DFT results

Task: estimate the M06-SX result for In2Al6Sb5As3 in P3m1, no. 156 ((0001) biaxial strain, ε = -1.5%).
Answer: theoretical E_g (direct) 0.474 eV and median photon energy hν for optical transitions 4.475 eV

Task: estimate the DD-r2SCANH result for C3F6 in P-1, no. 2 (pressurized to 2 GPa).
Answer: theoretical E_g (direct) 9.748 eV

Q: What does M06-SX give for Cs2PdHg2Cl8 in C2/m?
A: The theoretical E_g (direct) is 4.192 eV.

Task: estimate the revTPSS result for AgCuHgSiS4 in I-4, no. 82.
Answer: theoretical E_g (direct) 0.489 eV

Task: estimate the PBEsol result for In6WO12 in R-3, no. 148 ((10-10) biaxial strain, ε = +0.8%).
Answer: theoretical E_g (direct) 2.036 eV

Q: What does PBEsol+D3(BJ) give for carbon dioxide in Pnma, no. 62 (pressurized to 3 GPa)?
A: The theoretical E_g (direct) is 6.732 eV.

Task: estimate the r2SCAN result for CF5NS2 in P-1, no. 2 (pressurized to 3 GPa).
Answer: theoretical E_g (direct) 3.684 eV

Q: What does HSE06 give for LaHgSbS in R-3m, no. 166 ((0001) biaxial strain, ε = -3.6%)?
A: The theoretical E_g (direct) is 0.426 eV.

Task: estimate the r2SCAN result for Rb2GeH5F in I4mm, no. 107.
Answer: theoretical E_g (direct) 2.493 eV

Q: What does DSH give for NaBaAgGeS4 in I-4, no. 82 (in the NaBaAgSnS4 lattice)?
A: The theoretical E_g (direct) is 3.508 eV.

Experimentally, unstrained Ag3PS4 (Pmn21) has a band gap of 2.43 eV (powder, diffuse reflectance).
Task: estimate the HSE06 result for silver tetrathiophosphate in Pmn21, no. 31 ([010] axis strained by -3.6%, remaining dimensions unchanged).
Answer: theoretical E_g (direct) 2.437 eV

Task: estimate the HSE06 result for In5P2As2Sb in C2, no. 5.
Answer: theoretical E_g (direct) 0.659 eV

Q: What does HSE06 give for In2AlGaS4 in P1, no. 1 (in the In2AlGaSe4 lattice)?
A: The theoretical E_g (direct) is 1.868 eV and the median photon energy hν for optical transitions is 4.563 eV.

Q: What does r2SCANh give for SrTe3 in P-421m, no. 113 (pressurized to 0.5 GPa)?
A: The theoretical E_g (direct) is 1.587 eV.

Task: estimate the HSEsol result for SrCa2NP in P4/mmm, no. 123.
Answer: theoretical E_g (direct) 1.116 eV

Task: estimate the RS-DDH result for Wadsley–Roth Nb12WO33.
Answer: theoretical E_g (direct) 3.882 eV